{"compound": "WSTe", "space_group": "R3m", "method": "PET-MAD-S 1.6+D3(BJ) (machine-learned potential)", "cell volume per atom [Å³/atom]": 21.1}
{"compound": "Ag", "space_group": "Fm-3m, no. 225", "observed": "volume 16.87 Å³/atom (diffraction)", "method": "RPBE", "cell volume per atom [Å³/atom]": 19.0}